[r²SCAN] Cm5Nb2O12 (space group C2/m): EFG tensor eigenvalue Vzz for Nb = -6.50 ×10²¹ V/m², (Vxx − Vyy)/Vzz at the Nb site = 0.11, unsigned quadrupole coupling constant (QCC) of Nb = 50.3 MHz, highest pure quadrupole resonance frequency of niobium = 8.38 MHz
[r²SCAN + spin-orbit coupling] Ca3SbP (space group Cmcm): magnitude of the valence-band spin splitting = 0.00 meV, linear spin-splitting coefficient for holes = 0.00 eV Å, conduction-electron spin splitting = 0.00 meV, spin-splitting coefficient α for conduction electrons = 0.00 eV Å
[HSE06] K3Cu3Th2S7 (space group Cmcm): calculated minimum vertical gap between the valence and conduction bands = 2.32 eV, bandgap calculated with spin–orbit coupling (SOC) = 2.32 eV, calculated min. direct gap (incl. SOC) = 2.32 eV [lab value: optical gap 2.49 eV (at an unstated temperature, by optical spectroscopy)]
[r²SCAN] Sr3Zn4 (space group Cmcm): reflectivity for light of wavelength 450 nm = 60 %, reflectivity for light of wavelength 550 nm = 59 %, reflectivity for light of wavelength 633 nm = 64 %, reflectivity for light of wavelength 650 nm = 65 %
[r²SCAN] Ba6Y2Ti4O17 (space group P6_3/mmc): E_form = -3.44 eV per atom
[r²SCAN] Y5Mg4Zn (space group P4/mmm): EFG tensor eigenvalue Vzz for Zn = -0.65 ×10²¹ V/m², (Vxx − Vyy)/Vzz at the Zn site = 0.00, unsigned quadrupole coupling constant (QCC) of Zn = 1.91 MHz, highest pure quadrupole resonance frequency of zinc = 0.572 MHz
[r²SCAN] Sr2Pd2In (space group Immm): 4d-projected electron count per Pd site in the occupied bands = 9.5, centroid of the occupied Pd 4d PDOS (EF = 0) = -2.83 eV, 5s-projected electron count per In site in the occupied bands = 1.5, centroid of the occupied In 5s PDOS (EF = 0) = -5.54 eV, 5p-projected electron count per In site in the occupied bands = 2.6, centroid of the occupied In 5p PDOS (EF = 0) = -2.02 eV
[r²SCAN] Pd3Se4 (space group C2/m): volume = 19.7 Å³/atom
[r²SCAN+rVV10] CsRb5H6 (space group C2/m): energy separation between the two highest valence bands = 0.08 eV
[r²SCAN+U] V4OF11 (space group P1): effective mass of holes in the a direction = 5.2 mₑ, hole effective mass at 3° from the normal to the ac plane = 11 mₑ
[r²SCAN+rVV10] Cs2NbI4Br2 (space group I4/mmm): average atomic basin volume of cesium from Bader analysis = 38.6 Å³, average atomic basin volume of niobium from Bader analysis = 14.6 Å³, average atomic basin volume of iodine from Bader analysis = 47.6 Å³, average atomic basin volume of bromine from Bader analysis = 38.1 Å³
[r²SCAN] SrAgAu2Al2 (space group P-3m1): C_abs/V of a small sphere in water (400–700 nm) = 23 μm²/μm³, C_abs/V of a small sphere in water (700–1350 nm) = 2.7 μm²/μm³
[r²SCAN] Rh3Zn5 (space group I4/mmm): 4d-projected electron count per Rh site in the occupied bands = 8.8, centroid of the occupied Rh 4d PDOS (EF = 0) = -2.37 eV, 3d-projected electron count per Zn site in the occupied bands = 10, centroid of the occupied Zn 3d PDOS (EF = 0) = -7.44 eV
[r²SCAN] TiTaRh (space group Cmcm): resistivity–mean free path product along the worst axis = 13.7 ×10⁻¹⁶ Ω m²
[r²SCAN+rVV10] Sr2Sb2Te (space group I4/mmm): Sb–Sb nearest-neighbor distance = 3.05 Å, closest Sr–Sb contact distance = 3.39 Å, closest Sr–Te contact distance = 3.56 Å
[r²SCAN+U] MnSn2F6 (space group C2/c): K/G = 1.04, P-wave velocity VP = 2.51 km/s, speed of sound (transverse waves) = 1.63 km/s, Debye velocity = 1.79 km/s, TD = 203 K, minimum lattice thermal conductivity κ_min = 0.47 W/(m K)
[r²SCAN+rVV10] Sc4BiSbTe2 (space group P2/m): C_abs/V of a small sphere in water (400–700 nm) = 13 μm²/μm³, C_abs/V of a small sphere in water (700–1350 nm) = 10 μm²/μm³
[r²SCAN+rVV10] La3ZnN (space group Pnma): mean Bader charge on lanthanum atoms = 1.20 e, mean Bader charge on zinc atoms = -1.75 e, mean Bader charge on nitrogen atoms = -1.84 e
[r²SCAN] LaIrZn2 (space group Cmcm): electronic DOS at the Fermi energy = 0.52 per eV per atom
[r²SCAN] La6GaAl2 (space group Immm): 4p-projected electron count per Ga site in the occupied bands = 2.2, centroid of the occupied Ga 4p PDOS (EF = 0) = -1.22 eV, 3p-projected electron count per Al site in the occupied bands = 2.1, centroid of the occupied Al 3p PDOS (EF = 0) = -1.20 eV
[r²SCAN] Ti8Ga2C3N3 (space group P-3m1): E_form = -1.29 eV per atom
[r²SCAN] La2YSbO7 (space group Imma): E_form = -3.20 eV per atom
[r²SCAN] SrMg2Zn2 (space group I4/mmm): C11 = 48.5 GPa, C12 = 38.1 GPa, C13 = 30.7 GPa, C33 = 66.8 GPa, C44 = 29.9 GPa, C66 = 32.8 GPa
[HSE06] CuMgPdO4 (space group Imma): max. abs. magnetic moment per Cu atom (within atomic spheres) = 0.75 μB, max. abs. magnetic moment per O atom (within atomic spheres) = 0.13 μB